Simulation summary

La2CoCrO6 in P21/c; DFT-HSE06; calculated band gap: 3.02 eV
FeIrO4 in I41md; r2SCAN+U; volume: 10.6 Å³ per atom
KMn2PS in Cmcm; r2SCAN+rVV10; largest atomic moment: 3.78 μB; magnetisation: 0.00 T; lead of parallel spins over the best other order: -583.8 meV per magnetic atom
NiMnS2 in Pna21; r2SCAN+rVV10; net magnetic moment: 0.75 μB per atom
Hf2BTe2 in R-3m; r2SCAN+rVV10; density: 9.24 g/cm³; energy above competing phases: 172 meV/atom; cohesive energy: 5.72 eV/atom; states at Fermi level: 0.24 per eV per atom
K10Pd5Cl24 in P4/mmm; HSEsol; formation energy: -1.42 eV per atom
WO3 in Ibam; DFT-HSE06; calculated least direct gap: 2.45 eV [lab value: WO3 (P21/c): smallest direct gap = 3.5 eV (direct optical gap, photoelectrochemical)]
Rb2HfBr6 in P-3m1; r2SCAN+rVV10; volume: 32.5 Å³ per atom
Cu3Au-type PtCu3; DFT-r2SCAN; bulk modulus: 190 GPa
TlSnCl3 in Pnma; DFT-PBE; volume: 34.7 Å³ per atom
Hf5Ga4Pb in P4/m; DFT-r2SCAN; density: 11.88 g/cm³; energy above competing phases: 85 meV/atom; cohesive energy: 5.03 eV/atom; states at Fermi level: 0.50 per eV per atom
Co4Fe5Ge3O16 in Cm; r2SCAN+U; density: 5.47 g/cm³; energy above competing phases: 22 meV/atom
CrSbO4 in I41md; PBE+U; volume: 11.2 Å³ per atom
CsTlHfO3 in Cmcm; an optimally tuned hybrid with spin-orbit coupling; calculated band gap: 4.80 eV
Rb2HfF6 in P-3m1; DFT-r2SCAN; density: 4.99 g/cm³; energy above competing phases: -21 meV/atom; cohesive energy: 5.16 eV/atom
TbAuGe in P63mc; DFT-PBE; shear modulus: 45.7 GPa; Young's modulus: 118 GPa
BaPtF4 in I4/mcm; derived from G₀W₀@HSE06; widening of HSE06's gap by G0W0: 2.50 eV
EuMnCl4 in Cmcm; DFT-PBE; formation energy: -1.74 eV per atom
SrMnAsH in P4/nmm; DFT-r2SCAN; net magnetic moment: 0.00 μB per atom
Sr6Au2Pb in Immm; DFT-r2SCAN; net magnetic moment: 0.00 μB per atom
Ca2MnTeO6 in Fm-3m; r2SCAN+U; density: 4.76 g/cm³; energy above competing phases: 127 meV/atom
ScRh3B in Pmm2; DFT-PBEsol; density: 8.94 g/cm³; states at Fermi level: 0.74 per eV per atom
ZnCo2O3 in Cc; DFT-r2SCAN; spin polarisation of a current along its best direction: 0.0 %; largest altermagnetic splitting: 0.00 eV; mean altermagnetic splitting: 0.000 eV; lead of the best altermagnetic order over the best other: -0.2 meV per magnetic atom
CsSrTeCl in P4/nmm; r2SCAN+rVV10; net magnetic moment: 0.00 μB per atom
N3S4Cl in Cmcm; r2SCAN+D4; formation energy: 0.34 eV per atom
AcSnN in P21/c; r2SCAN+rVV10; density: 8.27 g/cm³; energy above competing phases: 17 meV/atom; cohesive energy: 4.92 eV/atom
Li2Dy3Mg4Ge5 in R-3m; DFT-r2SCAN; volume: 21.8 Å³ per atom
LiCrGe2O6 in C2/c; r2SCAN+U; volume: 10.6 Å³ per atom [lab value: LiCrGe2O6 (P21/c): volume = 10.79 Å³/atom (295 K, diffraction)]
TaCoSi in Pnma, spin-restricted; DFT-r2SCAN; bulk modulus: 253 GPa
NaAu3Sn2 in C2/c; DFT-r2SCAN; density: 8.78 g/cm³; cohesive energy: 3.11 eV/atom; states at Fermi level: 0.22 per eV per atom
LiCoPdF6 in P-31c; DFT-r2SCAN; calculated band gap: 2.11 eV
Ca2CrO3 in Immm; r2SCAN+U; largest atomic moment: 2.68 μB; magnetisation: 0.00 T; lead of parallel spins over the best other order: -318 meV per magnetic atom